Simulation summary

| Compound | Space group | Theory | Remark | Result | measured |
|---|---|---|---|---|---|
| Ag3MnI2F6 | C2/m | r2SCAN+U | - | mean Bader basin volume (Ag) 20.1 Å³; mean Bader basin volume (Mn) 6.3 Å³; mean Bader basin volume (I) 34.5 Å³; mean Bader basin volume (F) 14.5 Å³ | - |
| Y3Al4Si6 (yttrium aluminum silicide) | P-3m1 | r²SCAN | - | reflectance (450 nm) 48 %; reflectance (550 nm) 47 %; reflectance (633 nm) 48 %; reflectance (650 nm) 48 % | - |
| La5Al4Br4 (lanthanum aluminum bromide) | I4/mcm | r2SCAN+rVV10 | - | volume 26.6 Å³ per atom | volume 26.61 Å³/atom (diffraction) |
| Nd2CdGe2 (neodymium cadmium germanide) | P4/mbm | HSE06 | 4f levels left out | calculated band gap 0.00 eV | - |
| TlZnInF6 | Imma | r²SCAN | - | distance to the next valence band 0.52 eV | - |
| C14H10CdN2O5 | P2/c | HSE06 | - | calculated band gap 2.86 eV | - |
| Y7Pt5In6Ge3 | P-6 | r²SCAN | - | electrons per atom (filled shells, Y 4d) 2.0; band centre from the Fermi level (filled shells, Y 4d) -2.51 eV; electrons per atom (filled shells, Pt 5d) 9.0; band centre from the Fermi level (filled shells, Pt 5d) -3.64 eV; electrons per atom (filled shells, In 5s) 1.1; band centre from the Fermi level (filled shells, In 5s) -5.95 eV | - |
| PdAuGe2 (palladium gold germanide) | P21/m | r²SCAN | - | interband ε2 (0.5 eV) 86; interband ε2 (0.75 eV) 70; interband ε2 (1 eV) 54; interband ε2 (1.25 eV) 40; interband ε2 (1.5 eV) 31; interband ε2 (2 eV) 24 | - |